Computed values

At the PET-OMAD-S (machine-learned potential) level, tetragonal ordered InP<sub>0.875</sub>Sb<sub>0.125</sub> [P-4m2] shows a Hill shear modulus of 29.07 GPa, an E<sub>Hill</sub> of 75.29 GPa, an elastic tensor component C<sub>11</sub> of 106.7 GPa, an elastic tensor component C<sub>12</sub> of 28.79 GPa, an elastic tensor component C<sub>13</sub> of 48.62 GPa and an elastic tensor component C<sub>33</sub> of 85.99 GPa.
At the PBEsol level, tetragonal Pt<sub>6</sub>CoCr [P4mm] (-2% isotropic strain within the (001) plane) shows a magnetic moment per atom of 0.00 μ_B/atom.
At the HISS level, BaAgAl2 [R-3m] (remark: without LO-TO splitting) shows an ω<sub>max</sub>(Γ) of 282 cm-1.
According to r2SCAN, monoclinic GeAl<sub>2</sub>S<sub>4</sub> [C2/m] has an effective mass of electrons of 0.23 m_e.
At the HISS level, triclinic Ni<sub>5</sub>Rh<sub>4</sub>Ru<sub>2</sub> [P-1] shows a density of states within about 0.4 eV of the Fermi energy of 0.772 states/eV per atom.
At the SevenNet-l3i5 (machine-learned potential) level, tetragonal ordered Ta<sub>0.5</sub>Nb<sub>0.5</sub>Zn<sub>3</sub> [P4/mmm] shows a Hill shear modulus of 42.56 GPa, an E<sub>Hill</sub> of 115.5 GPa, an elastic tensor component C<sub>11</sub> of 168.7 GPa, an elastic tensor component C<sub>12</sub> of 116.4 GPa, an elastic tensor component C<sub>13</sub> of 116.5 GPa and an elastic tensor component C<sub>33</sub> of 169.5 GPa.
At the r2SCAN level, orthorhombic Bi<sub>2</sub>ZnCdBa [Cmc2<sub>1</sub>] shows a formation energy of -0.43 eV/atom.
At the r2SCAN level, cubic AlCr<sub>4</sub>Mo [F-43m] shows a unit-cell edge length a of 6.723 angstrom, a crystallographic density D<sub>x</sub> of 7.235 g/cm3, a mean nearest-neighbour (NN) spacing of 2.511 angstrom, a d<sub>min</sub>(Al–first shell) of 2.787 angstrom and a d<sub>max</sub> from Al to its first coordination shell of 2.911 angstrom.
At the HSE06 level, YCo2B2 [I4/mmm] shows a computed electronic band gap of 0.00 eV.
According to HSE06+BSE, monoclinic C<sub>4</sub>H<sub>6</sub> [C2/m] (-0.75% isotropic strain within the (001) plane) has an exciton binding energy (lowest direct state) of 2.178 eV, a lowest bright exciton energy of 4.310 eV and a n(589 nm) with excitonic effects of 1.749.
According to r2SCAN, monoclinic CoZr<sub>2</sub>Si<sub>2</sub> [C2/m] (uniaxially strained by +0.75% along [001]) has an average volume per atom of 16.0 A^3/atom.
According to PBEsol, tetragonal Ga<sub>2</sub>CoRh<sub>4</sub>Mg [P4/mmm] (shear strain of +2.4% between the [001] and [110] directions) has a density of states within about 0.2 eV of the Fermi energy of 0.783 states/eV per atom, a spin polarization near the Fermi level of -59.48 %, a largest local magnetic moment (spin contribution) of 1.969 Bohr magnetons, an E<sub>strain</sub> of 2.626 meV/atom and a σ<sub>shear</sub> of 2.677 GPa.
At the rev-vdW-DF2 level, trigonal Sn<sub>3</sub>TiS<sub>7</sub>Te [P3m1] (uniaxially strained by +2.4% along [11-20]) shows an average volume per atom of 23.3 A^3/atom.
According to r2SCAN, orthorhombic CuVTi [Cmmm] has a density of states within about 0.2 eV of the Fermi energy of 0.993 states/eV per atom.
At the TM level, Li2NiBr5 [Cm] shows a largest local magnetic moment (spin contribution) of 0.560 Bohr magnetons.
At the PBEsol level, rhombohedral PbMgSSe [R3m] (uniaxially strained by -1.2% along [0001]) (remark: doubtful) shows an ε(0) of 38.6.
According to r2SCAN+rVV10, Sn2GeS6 [P-3m1] has an average volume per atom of 21.9 A^3/atom.
According to r2SCAN, La3Cu4Si4 [I-43m] (remark: doubtful: this method may have relaxed the cell to another structure than the given one) has a reflectivity at 589 nm of 53.99 %, an index of refraction at 589 nm of 3.259, a k at 589 nm of 3.193, an index of refraction at 193 nm of 1.027 and a k at 193 nm of 2.159.
At the rSCAN level, orthorhombic KFr<sub>3</sub>Br<sub>4</sub> [Cmmm] (uniaxially strained by -1.5% along [010]) (remark: doubtful) shows a hole effective mass m<sub>h</sub>* harmonically averaged over directions of 1.347 m_e.
At the r2SCAN+D3(BJ) level, La3Al15Hf5O37 [Cc] (remark: doubtful: the cell isn't fully relaxed) shows an average volume per atom of 10.9 A^3/atom.
At the MACE-MPA-0 (machine-learned potential) level, Hg4P2BrCl [I-4] shows an average volume per atom of 30.8 A^3/atom.
At the WC level, monoclinic FeMn [C2/m] shows a density of states within about 0.2 eV of the Fermi energy of 1.150 states/eV per atom and a mean carrier speed at the Fermi energy of 3.220 10⁵ m/s.
According to HSE06, HfTi3C3Si [R3m] (-0.5% uniaxial strain along [0001]) has an average volume per atom of 12.1 A^3/atom.
According to OFR2, orthorhombic Pb<sub>3</sub>Si<sub>2</sub>C<sub>3</sub> [Fmm2] has a formation energy of 0.71 eV/atom.
At the r2SCAN+D3(BJ) level, C7H11NO4 [P21] (at 2 GPa) shows an average volume per atom of 7.2 A^3/atom. Experimentally, C7H11NO4 (P21) at ambient pressure has a volume of 8.09 Å³/atom (100 K, diffraction).
At the r2SCAN level, Hg3Zn3Se4Te2 [Cm] (remark: doubtful: the gap is so narrow that the bands may be inverted) shows a hole effective mass m<sub>h</sub>* harmonically averaged over directions of 0.106 m_e.
According to HISS, tetragonal Ti<sub>2</sub>BiNaO<sub>6</sub> [P4mm] has an average volume per atom of 12.5 A^3/atom.
According to PBEsol, AgNbWO6 [P-421m] has a computed electronic band gap of 2.00 eV.
According to r2SCAN, orthorhombic La<sub>3</sub>S<sub>4</sub> [Cmmm] has a crystallographic density D<sub>x</sub> of 4.423 g/cm3, a mean nearest-neighbour (NN) spacing of 2.892 angstrom, a unit-cell edge length a of 8.326 angstrom, a b of 11.65 angstrom, a cell parameter along the c axis of 4.218 angstrom and a mean distance d<sub>avg</sub> of the 6 nearest atoms from the La site of 2.925 angstrom. When La3S4 (I-43d) is measured, the density is 5.44 g/cm³ (x-ray).
At the SevenNet-l3i5 (machine-learned potential) level, TlCdF3 [Pm-3m] shows an average volume per atom of 18.2 A^3/atom.
At the r2SCAN+D3(BJ) level, Sc3Cu3SeS5 [P31m] shows a computed electronic band gap of 1.13 eV.
According to r2SCAN, LiNbO3-type ZnGeO3 [R3c] has a median optical excitation energy of 10.30 eV.